According to r²SCAN, Al1 Ir1 Mg1 Zr1 in No. 216 has an atomic volume of 17 Å3/atom.
According to r²SCAN, Sb1 Sn1 Ti6 in No. 200 has an atomic volume of 18 Å3/atom.
According to r2SCAN+U, Al1 Co1 O6 Te1 in No. 15 has an atomic volume of 10 Å3/atom.
At the r2SCAN+rVV10 level, UCl3·7H2O in No. 2 shows an atomic volume of 10 Å3/atom.
As measured, (C4H8O2S2)(C4H6O4) (P-1) has a volume of 9.25 Å³/atom (120 K, diffraction). According to r2SCAN+rVV10, (C4H8O2S2)(C4H6O4) in No. 2 has an atomic volume of 9 Å3/atom.
According to r²SCAN, F4 H2 O2 Zn3 in No. 58 has an atomic volume of 10 Å3/atom.
At the r2SCAN+U level, O22 Pr4 Si4 V5 in No. 2 shows an atomic volume of 12 Å3/atom.
According to r²SCAN, Ca1 Cl2 F2 Sr1 in No. 129 has an atomic volume of 18 Å3/atom.
According to r²SCAN, Al2 Fe2 Hf1 Rh2 Ti1 in No. 115 has an atomic volume of 14 Å3/atom.
According to r2SCAN+U, Hf1 Mo1 O6 Pa1 in No. 163 has an atomic volume of 13 Å3/atom.
At the r2SCAN+rVV10 level, Bi2 Sb3 Sc6 Te1 in No. 12 shows an atomic volume of 26 Å3/atom.
Experimentally, AgCrSe2 (R3m) has a volume of 20.74 Å³/atom (300 K, diffraction). At the r²SCAN level, silver chromium diselenide (AgCrSe2) in No. 166 shows an atomic volume of 20 Å3/atom.
According to r2SCAN+rVV10, Rb1 Se3 Si1 in No. 2 has an atomic volume of 30 Å3/atom.
According to r²SCAN, Ca4 Ga3 Pt1 in No. 25 has an atomic volume of 25 Å3/atom.
At the r2SCAN+rVV10 level, Br9 Cs3 In2 Pu1 in No. 12 shows an atomic volume of 38 Å3/atom.
According to r²SCAN, La1 Rh1 Zn1 in No. 62 has an atomic volume of 21 Å3/atom.
At the r²SCAN level, Cr1 Ni6 Zn1 in No. 123 shows an atomic volume of 11 Å3/atom.
According to r²SCAN, B6 Co12 Ho1 in No. 166 has an atomic volume of 10 Å3/atom.
According to r2SCAN+rVV10, Rb3InNp2S6 in C2/m has an atomic volume of 28 Å3/atom.
Experiment gives Sr2CuO2Cl2 (I4/mmm) a volume of 17.63 Å³/atom (diffraction). At the r2SCAN+U level, strontium copper oxychloride (Sr2CuO2Cl2) in No. 139 shows an atomic volume of 18 Å3/atom.
At the r²SCAN level, Al3 La1 Pt1 in No. 107 shows an atomic volume of 20 Å3/atom.
Measurements on B5 K1 O9 Sr1 (P21/c) find a volume of 11.84 Å³/atom (296 K, diffraction). According to r²SCAN, B5 K1 O9 Sr1 in No. 14 has an atomic volume of 12 Å3/atom.
According to r2SCAN+U, Cr1 Li4 Mo1 O6 in No. 5 has an atomic volume of 9 Å3/atom.
At the r²SCAN level, La2Pt6BSb in Cm shows an atomic volume of 20 Å3/atom.
At the r²SCAN level, Gd1 In1 Rh2 in No. 123 shows an atomic volume of 18 Å3/atom.
At the r²SCAN level, Cd1 F4 Li1 Na1 in No. 74 shows an atomic volume of 13 Å3/atom.
According to r2SCAN+rVV10, Cl6 I1 Na1 in No. 15 has an atomic volume of 27 Å3/atom.
According to r²SCAN, Mo1 Rh5 in No. 189 has an atomic volume of 14 Å3/atom.
According to r²SCAN, Au8 Ga2 Si1 in No. 12 has an atomic volume of 18 Å3/atom.
According to r²SCAN, Ga3 Pt1 Sr1 in No. 63 has an atomic volume of 20 Å3/atom.
At the r2SCAN+rVV10 level, Eu3AsBr3 in Pm-3m shows an atomic volume of 32 Å3/atom.
According to r²SCAN, As1 La2 Pd2 Si1 in No. 187 has an atomic volume of 23 Å3/atom.